First-principles data

1. WAl<sub>2</sub> (space group P6<sub>4</sub>22), at 4 GPa: DFT-PBEsol atomic volume 14.8 Å3/atom
2. wurtzite BeO (space group P6<sub>3</sub>mc), -1.2% uniaxial strain along [1-100]: DFT-PBEsol atomic volume 6.8 Å3/atom; vs lab value: unstrained BeO (P63mc): volume 6.90 Å³/atom (diffraction)
3. C<sub>6</sub>H<sub>12</sub> (space group P2<sub>1</sub>/c), at 1 GPa: PET-OMat-S+D3(BJ) (machine-learned potential) atomic volume 7.0 Å3/atom; vs lab value: C6H12 (P21/c) at ambient pressure: volume 8.02 Å³/atom (110 K, diffraction)
4. In<sub>3</sub>Al<sub>3</sub>PSb<sub>5</sub> (space group Pmm2): DFT-PBEsol atomic volume 23.6 Å3/atom
5. Ti2SiGe (space group Pmmm): DFT-PBEsol atomic volume 14.9 Å3/atom
6. Si<sub>2</sub>CN<sub>4</sub> (space group Aea2), -0.5% uniaxial strain along [010]: DFT-r2SCAN atomic volume 13.2 Å3/atom
7. Ba<sub>3</sub>SrPb<sub>2</sub>O<sub>6</sub> (space group P-3m1): DFT-HSE06 atomic volume 20.6 Å3/atom
8. Mg<sub>3</sub>Zn<sub>3</sub>S<sub>5</sub>Se (space group P1), +1.2% uniaxial strain along [100]: DFT-HSE06 atomic volume 21.9 Å3/atom
9. NiPt (space group P2/m): DFT-PBEsol atomic volume 12.9 Å3/atom
10. CoIn<sub>2</sub> (space group Fddd): PET-OMat-S (machine-learned potential) atomic volume 18.7 Å3/atom; vs lab value: volume 18.46 Å³/atom (diffraction)
11. Sr2AlNbO6 (space group Fm-3m), +0.75% biaxial strain in the (111) plane: r²SCAN+rVV10 atomic volume 11.8 Å3/atom
12. Y<sub>3</sub>LuS<sub>4</sub>Te<sub>2</sub> (space group P1), Cm order: DFT-r2SCAN atomic volume 29.8 Å3/atom
13. ZrTiMoPd (space group P4mm): DFT-PBEsol atomic volume 16.6 Å3/atom
14. chalcopyrite AgAlS2 (space group I-42d): DFT-r2SCAN atomic volume 21.2 Å3/atom; vs lab value: volume 20.80 Å³/atom (diffraction)
15. ZrNbFe3Co (space group R3m): DFT-PBEsol atomic volume 12.9 Å3/atom
16. RhPdNi<sub>2</sub>Ge<sub>2</sub> (space group P4mm): DFT-PBEsol atomic volume 13.1 Å3/atom
17. BaGa<sub>2</sub>B<sub>2</sub>S<sub>7</sub> (space group R32): DFT-HSE06 atomic volume 28.2 Å3/atom
18. TiV<sub>5</sub> (space group P-3m1): DFT-PBEsol atomic volume 13.6 Å3/atom
19. NaIn<sub>4</sub>I<sub>5</sub> (space group R-3m): PET-OMat-S (machine-learned potential) atomic volume 42.0 Å3/atom
20. WN (space group Pnma): PET-OMAD-S (machine-learned potential) atomic volume 10.1 Å3/atom; vs lab value: WN (P-6m2): volume 10.23 Å³/atom (diffraction)
21. TiCl<sub>2</sub> (space group Fmm2), +1% biaxial strain in the (010) plane: PET-OMat-S+D3(BJ) (machine-learned potential) atomic volume 19.4 Å3/atom
22. Cr4CoNiB4 (space group Pmmm), +1% biaxial strain in the (100) plane: MACE-MPA-0 (machine-learned potential) atomic volume 8.8 Å3/atom
23. NaLaZr<sub>2</sub>O<sub>6</sub> (space group Pmn2<sub>1</sub>): DFT-r2SCAN atomic volume 13.5 Å3/atom
24. CsRbPdSe<sub>2</sub> (space group C2/m), C2/m order with 43% unlike pairs: PET-OMat-S (machine-learned potential) atomic volume 32.0 Å3/atom